DFT results

α-Sr₂CrO₄ [#139], spins up-up-down by GGA-PBEsol → magnetization M 0.06 Bohr magnetons per atom
trigonal Ni₂AuIn₂ [#156] by MACE-MPA-0 (machine-learned potential) → single-crystal elastic constant C44 37.18 GPa, ν (Hill average) 0.334, longitudinal sound speed in the polycrystalline material 3.845 km/s, speed of sound (shear waves, polycrystal) 1.920 km/s, elastic Debye temperature θD 247.0 K
Co4Al3Ge [Pmmm], -1% uniaxial strain along [001] by GGA-PBEsol → a 2.865 Å, unit-cell edge length b 3.995 Å, c lattice constant 7.907 Å, crystal density 7.144 g/cc, average nearest-neighbor distance 2.419 Å, min. Al–1NN distance 2.413 Å
Ca4Ga3Ge [Pmm2], on the lattice of Sr4Ga3Ge by r²SCAN → density of states within about 0.2 eV of the Fermi energy 0.561 states/eV per atom
cubic NaAgMnH₆ [#216] by MACE-MPA-0 (machine-learned potential) → cell volume per atom 9.6 Å^3/atom
monoclinic ordered LiSr₀.₅Ca₀.₅MgSiN₃ [#5] by MACE-MPA-0+D3(BJ) (machine-learned potential) → formation energy from the elements -1.19 eV/atom
monoclinic C₁₀H₈Br₂Fe [#4], at 1 GPa by r2SCAN+D3(BJ) → a 6.037 Å, unit-cell edge length b 9.808 Å, c lattice constant 7.633 Å, crystal density 2.556 g/cc, average nearest-neighbor distance 1.231 Å, min. Br–1NN distance 1.878 Å [experimental value: C10H8Br2Fe (P21): a = 6.229, b = 10.024, c = 7.835 Å (single crystal, 100 K, single-crystal X-ray diffraction, on the paper's own axes)]
MgHg3S4 [R3m] by r²SCAN → conduction-band effective mass 0.06 m_e
monoclinic In₃GaAl₂As₆ [#8], -1.2% biaxial strain in the (001) plane by HSE → a 13.63 Å, unit-cell edge length b 4.106 Å, c lattice constant 11.87 Å, crystal density 5.065 g/cc, average nearest-neighbor distance 2.486 Å, min. Ga–1NN distance 2.433 Å
trigonal Ir₃AgCu₂ [#156] by GGA-PBEsol → cell volume per atom 13.7 Å^3/atom
tetragonal TiMo₅Ge₂ [#115], at 12 GPa by LAK → calculated band gap 0.00 eV
tetragonal Y₂Cu₄As₅ [#139] by PET-OMAD-S (machine-learned potential) → formation energy from the elements -0.61 eV/atom
hexagonal SrAu₂ [#191] by GGA-PBEsol → elastic Debye temperature θD 152.8 K
monoclinic ZnTiGeO₅ [#15] by rigid-ion Morse (force field) → bulk modulus K 146 GPa
monoclinic Ge₂BiSbSe₆ [#8] by GGA-PBEsol → average distance from the Se site to the atoms in its nearest-neighbour shell 2.829 Å
tetragonal Ni₃Sb [#139] by OFR2 → formation energy from the elements -0.11 eV/atom [experimental value: Ni3Sb (δ, Pmmn): formation enthalpy = -75.3 kJ/mol]
tetragonal Nb₄Mn [#87] by PET-OMat-S (machine-learned potential) (remark: without LO-TO splitting) → highest phonon wavenumber at q = 0 (without LO–TO splitting) 241 cm-1
GdTaS4 [C2/c] by SevenNet-0 (machine-learned potential) → cell volume per atom 22.4 Å^3/atom
rhombohedral InBiS₂ [#166], +2.4% biaxial strain in the (0001) plane, other dimensions held by HSE → density of states within about 0.2 eV of the Fermi energy 0.127 states/eV per atom
Ga6Al2Se5S3 [P3m1], at 4 GPa by HSE06+D3 → a 3.615 Å, c lattice constant 30.35 Å, crystal density 4.656 g/cc, average nearest-neighbor distance 2.374 Å, min. Al–1NN distance 2.305 Å, distance from aluminum to the furthest atom in its first coordination sphere 2.468 Å
monoclinic ordered In₀.₇₅Al₀.₂₅P₀.₅Sb₀.₅ [#6] by SevenNet-l3i5 (machine-learned potential) → GH 19.65 GPa, Hill Young's modulus EH 51.76 GPa, ν (Hill average) 0.317, hardness (Vickers, empirical estimate) 2.966 GPa, longitudinal sound speed in the polycrystalline material 3.931 km/s, speed of sound (shear waves, polycrystal) 2.033 km/s
hexagonal ordered NaSe₀.₅S₀.₅ [#186] by GW (G0W0@r2SCAN) → calculated band gap 2.76 eV
tetragonal Ni₅GeSi [#123], -1% biaxial strain in the (110) plane by PET-OMat-S (machine-learned potential) → strain energy per atom 2.167 meV/atom, mean in-plane normal stress in the tension-positive convention -2.952 GPa
tetragonal ZrPd₅In [#123] by r²SCAN → bulk modulus K 145 GPa